Simulation summary

| Formula | Space group | System | Method | Remark | Computed smallest direct gap [eV] | experimental value |
|---|---|---|---|---|---|---|
| PbSi3C4 | P3m1 | - | GW (G₀W₀@PBE) | - | 1.837 | - |
| CaGa2GeO6 | R-3 | at 3 GPa | HSE06@PBE | - | 5.761 | - |
| Zn2HfSiO6 | R3 | - | TPSS | - | 3.321 | - |
| Mg2TiO4 | Fd-3m | on the lattice of Mg2SiO4 | PBE0 | - | 7.359 | - |
| ordered Sn0.5Ge0.5O2 | P2/c, #13 | -3.6% biaxial strain in the (100) plane, other dimensions held | DFT (PBEsol) | - | 2.405 | - |
| HfZrSnO6 | P3m1 | at 15 GPa | GW (G₀W₀@PBE) | - | 4.565 | - |
| Ga4SnO8 | C2/m | +4.5% biaxial strain in the (100) plane | DFT (PBE) | - | 1.381 | - |
| w-boron nitride | P6_3mc, #186 | +3% biaxial strain in the (0001) plane, other dimensions held | GW (G₀W₀@PBE) | - | 9.629 | BN (hexagonal layered, P63/mmc): smallest direct gap = 6.36 eV (film, 300 K, photocurrent excitation spectroscopy) |
| orthorhombic perovskite potassium niobium oxide | - | +0.75% shear strain between [100] and [010] | DFT (PBEsol) | - | 2.755 | - |
| 4H-tin(IV) selenide | - | - | PBEsol+D3 | doubtful: the gap is so narrow that the bands may be crossed or inverted | 0.464 | SnSe2 (phase not stated): smallest direct gap = 1.97 eV (single crystal, 77 K, allowed direct transitions, n-type, optical absorption) |
| YAgTe2 | P-42_1m, #113 | +2% uniaxial strain along [110], other dimensions held | GLLB-SC | - | 1.669 | - |
| Be2BiI | P3m1, #156 | - | DFT-LDA | - | 0.287 | - |
| GaInBN3 | P3m1, #156 | - | HSE06@PBE | - | 1.808 | - |
| ordered In0.4Al0.6P | Imm2, #44 | +1% biaxial strain in the (100) plane | HSE06@PBE | - | 1.901 | - |
| ZrSn2Si3O12 | P1, #1 | on the lattice of ZrTi2Si3O12 | HSE03 | - | 4.487 | - |
| KCuCl2 | P4/mmm, #123 | on the lattice of AgCuCl2 | PW91 | - | 1.270 | - |
| Ga5P2As2Sb | I-4m2, #119 | - | DFT (PBEsol) | - | 0.480 | - |
| K6MnO4 | P6_3mc, #186 | spins alternating (0001) planes | PBE+U | - | 0.792 | - |
| kieserite-type MgH2SeO5 | C2/c | - | HSE03 | - | 5.423 | - |
| Al3As2Sb | Imm2 | +2% uniaxial strain along [010], other dimensions held | HSE06@PBE | - | 1.627 | - |
| PbMgSeTe | P3m1 | - | PBE0@PBE | - | 3.072 | - |
| Mg2Cd2I5Cl3 | - | 2D slab | LAK | - | 2.838 | - |
| InGa2AlO6 | Cm | - | HSE06@PBE | - | 3.772 | - |
| LiCaN | Pnma, #62 | -2% biaxial strain in the (001) plane | r2SCAN meta-GGA | - | 1.955 | - |